Computed values

formula; space group; system; theory; remark; result; experiment
Al3NAs2; I-4m2; -; r²SCAN+D3(BJ); doubtful: it includes the strain energy of another functional's geometry; formation energy -0.62 eV/atom; -
YCoAl4; Cmcm; -; DFT-PBE; -; "a-axis lattice constant 4.065 Å; cell length b 15.54 Å; lattice parameter c 6.555 Å"; -
orthorhombic WMo2; Fmmm; -; DFT-PBE; -; "D(E) averaged from about 0.2 eV below to about 0.2 eV above EF 0.566 states/eV per atom; mean carrier speed at the Fermi energy 7.457 10⁵ m/s"; -
Ga2AlPAs2; Imm2; +2.4% uniaxial strain along [001]; DFT (LDA); -; calculated electronic band gap 1.18 eV; -
tetragonal Cs2YTa2O8; P4/mmm; -; DFT-PBE; -; formation energy -2.49 eV/atom; -
Zn2SSe; P3m1; -; DFT-PBE; -; volume per atom 21.9 Å^3/atom; -
monoclinic EuGaO3; C2/m; uniaxial strain ∥ [100]: -0.8%; DFT-PBEsol; -; "distance from europium to the furthest atom in its first coordination sphere 2.382 Å; avg. transverse strain εT 0.286 %"; -
tetragonal La2FeAlO6; I4/m; +3% (110) biaxial strain, out-of-plane dimension fixed; DFT-PBE; doubtful: the cells may be in different spin or electronic states, so their differences needn't come from the stated change; magnetization M 0.50 μB/atom; -
InCuO; Cmme; -; DFT-r2SCAN; -; "a-axis lattice constant 5.875 Å; cell length b 8.306 Å; lattice parameter c 4.382 Å; volumetric mass density 6.037 g/cm^3; ⟨dNN⟩ 1.999 Å"; -
simple cubic As; -; -; DFT (LDA); -; volume per atom 19.8 Å^3/atom; As (R-3m): volume 21.53 Å³/atom (diffraction)
rhombohedral ordered Ge0.75Si0.25; R3m; -; DFT-PBEsol; doubtful: it includes the strain energy of another functional's geometry; formation energy 0.01 eV/atom; -
orthorhombic Au4In7Sb; Amm2; at 4 GPa; DFT (LDA); -; calculated electronic band gap 0.00 eV; -
GeBi2Sb2Te7; P-3m1; -; DFT (LDA); -; volume per atom 31.1 Å^3/atom; -
ZnCdBi4O12; Pm; -1.6% biaxial strain in the (100) plane; DFT-r2SCAN; -; calculated electronic band gap 0.20 eV; -
NaLaMoO5; P4/nmm; -; DFT-PBEsol; -; formation energy -2.53 eV/atom; -
GeSi3; C2/m; at 2 GPa; DFT-r2SCAN; -; calculated minimum vertical band gap 1.059 eV; -
CrPF; P-6m2; on the lattice of WPF; PBE+U; -; "D(E) averaged from about 0.2 eV below to about 0.2 eV above EF 0.579 states/eV per atom; spin polarization near the Fermi level 58.94 %; maximum local spin moment 3.629 Bohr magnetons"; -
1T-TaS2; P-3m1; at 8 GPa; DFT (LDA); -; "D(E) averaged from about 0.2 eV below to about 0.2 eV above EF 0.394 states/eV per atom; mean carrier speed at the Fermi energy 6.579 10⁵ m/s"; -
tetragonal Ba2SbI; P4/mmm; under biaxial strain of +0.8% in the (001) plane; DFT-PBE; -; calculated electronic band gap 0.00 eV; -
monoclinic YSc2N3; C2/m; uniaxial strain ∥ [010]: +1.5%; DFT (LDA); -; "a-axis lattice constant 16.74 Å; cell length b 3.281 Å; lattice parameter c 5.584 Å; volumetric mass density 5.072 g/cm^3; ⟨dNN⟩ 2.251 Å; shortest center-to-vertex distance in the Sc coordination polyhedron 2.223 Å"; -
trigonal Cd3SeTe2; P-3m1; -; DFT-r2SCAN; -; D(E) averaged from about 0.2 eV below to about 0.2 eV above EF 0.241 states/eV per atom; -
BaCdMgTeO6; F-43m; -; DFT-PBEsol; -; calculated electronic band gap 0.16 eV; -
RbPb2I5; I4/mcm; +2.25% biaxial strain in the (110) plane, other dimensions held; PBE+D3(BJ); -; calculated minimum vertical band gap 1.940 eV; -
trigonal CaBe2CS; P3m1; under biaxial strain of +3.6% in the (0001) plane; DFT-PBE; -; total (electronic + ionic) dielectric constant 16.3; -
monoclinic ZrPtS2Se2; P2/m; -; rev-vdW-DF2; doubtful: it includes the strain energy of another functional's geometry; formation energy -0.90 eV/atom; -
Pt2NiGe2; Amm2; at 5 GPa; DFT-PBE; -; D(E) averaged from about 0.2 eV below to about 0.2 eV above EF 0.414 states/eV per atom; -
AgCuIn4; I422; +3% uniaxial strain along [001], other dimensions held; DFT-PBEsol; without LO-TO splitting; highest-frequency Γ mode without LO–TO splitting 165 cm^-1; -
monoclinic VW3MoC4N; Cm; uniaxial strain ∥ [100]: +0.75%; DFT-PBEsol; -; volume per atom 10.0 Å^3/atom; -
AlB2-type ZrB2; -; -; DFT-PBEsol; -; formation energy -1.08 eV/atom; formation enthalpy -323 kJ/mol, or -1.12 eV/atom (298 K)
orthorhombic CaPbSn2O6; Amm2; -; MACE-MPA-0 (machine-learned potential); without LO-TO splitting; highest-frequency Γ mode without LO–TO splitting 722 cm^-1; -
cubic BaCl2; Fm-3m; -; SevenNet-0 (machine-learned potential); -; volume per atom 33.9 Å^3/atom; volume 32.95 Å³/atom (diffraction)
trigonal CdHgZn6S8; P3m1; applied [11-20]–[1-100] shear of +6.75%; DFT-PBE; -; calculated electronic band gap 0.78 eV; -